Computed values

| formula | symmetry | system | functional | remark | volume [Å³ per atom] | measured |
|---|---|---|---|---|---|---|
| MgZnO2 | Cm | - | DFT-PBEsol | - | 11.9 | - |
| TaNbAs2O10 | Pm, no. 6 | - | PET-MAD-S 1.6 (machine-learned potential) | - | 12.4 | - |
| Ti2PdNiSi4 | Pm, no. 6 | under uniaxial strain of +1.2% in the [001] direction | DFT-PBEsol | - | 13.9 | - |
| MgCd2ZnTe4 | Pm, no. 6 | - | PET-OMAD-S (machine-learned potential) | - | 32.4 | - |
| BaSrHf2O6 | Fm-3m, no. 225 | (110) in-plane biaxial strain of +1.6% | MACE-MPA-0 (machine-learned potential) | - | 14.8 | - |
| ScInO3 | I4/mcm, no. 140 | - | DFT-PBEsol | - | 12.6 | - |
| CsCl-type CoFe | - | - | DFT (r2SCAN) | - | 11.5 | volume 11.66 Å³/atom (diffraction) |
| Ga3SbN4 | Cm, no. 8 | - | GFN1-xTB (tight binding) | - | 13.2 | - |
| Ge3SiO8 | Pmm2 | - | rigid-ion Morse (force field) | - | 9.1 | - |
| hcp elemental lithium | P6_3/mmc, no. 194 | - | MEAM (force field) | - | 21.3 | volume 21.34 Å³/atom (78 K, diffraction) |
| GeSi2N4 | Imma, no. 74 | under uniaxial strain of +1.2% in the [100] direction | CHGNet 0.3.0 (machine-learned potential) | - | 9.1 | - |
| ZnGeSb2 | R3m | - | PET-MAD-S 1.6 (machine-learned potential) | - | 28.8 | - |
| HfGeN2 | P4/mmm, no. 123 | - | LAK | - | 12.0 | - |
| CdZn6Se3Te4 | R3m, no. 160 | (0001) in-plane biaxial strain of +2% | PET-MAD-S 1.6 (machine-learned potential) | - | 27.6 | - |
| W2SeTe3 | Imm2, no. 44 | ordered, space group Imm2, 29% unlike pairs | rev-vdW-DF2 | - | 24.3 | - |
| orthorhombic zinc monoantimonide | Pbca, no. 61 | at 4 gigapascals | DFT (LDA) | - | 21.7 | ZnSb (Pbca) at ambient pressure: volume 24.41 Å³/atom (diffraction) |
| copper(II) sulphide | P4_2/mmc, no. 131 | (001) in-plane biaxial strain of +3% | DFT-PBEsol | - | 18.0 | unstrained CuS (P63/mmc): volume 16.97 Å³/atom (diffraction) |
| Na6AsPO8 | P23, no. 195 | at 5 gigapascals | DFT (r2SCAN) | - | 12.3 | - |
| WVN2 | C2/c, no. 15 | - | DFT-PBEsol | - | 9.2 | - |
| PrPdInO4 | I4mm | - | MACE-MPA-0 (machine-learned potential) | - | 13.6 | - |
| PbAl2ZrO6 | R32, no. 155 | - | DFT-PBE | - | 10.8 | - |
| hafnium(IV) oxide | C2/m, no. 12 | - | optB88-vdW | - | 14.7 | HfO2 (P21/c): volume 11.53 Å³/atom (diffraction) |
| B1 lithium chloride | - | - | DFT-PBEsol | - | 16.5 | volume 17.00 Å³/atom (diffraction) |
| Cr6Cu2CN | Fm-3m, no. 225 | - | DFT (r2SCAN) | - | 10.8 | - |
| germanium(II) sulfide | R3m, no. 160 | - | RPBE | doubtful: it relaxed to a cell whose proportions differ from the given one's by over 8% | 22.8 | GeS (Pnma): volume 20.48 Å³/atom (diffraction) |
| In3GaAs4 | P-43m, no. 215 | - | DFT (LDA) | - | 26.2 | - |
| HfTe2 | P-3m1 | - | optB88-vdW | - | 31.7 | - |
| C49 TiSi2 | Cmcm | +1% uniaxial strain along [010] | DFT-PBE | - | 14.4 | unstrained TiSi2 (Fddd): volume 14.14 Å³/atom (diffraction) |
| Fe5CoPtNi | P4/mmm | -1.6% uniaxial strain along [010] | DFT-PBEsol | - | 11.7 | - |
| PbHfO3 | I4/m | - | r2SCAN+rVV10 | - | 16.5 | PbHfO3 (Pbam): volume 14.12 Å³/atom (diffraction) |
| NbTaMo2 | Fm-3m, no. 225 | (001) in-plane biaxial strain of -2% | SevenNet-0 (machine-learned potential) | - | 16.8 | - |
| MgZn4O5 | I-4m2, no. 119 | - | DFT-PBEsol | - | 11.8 | - |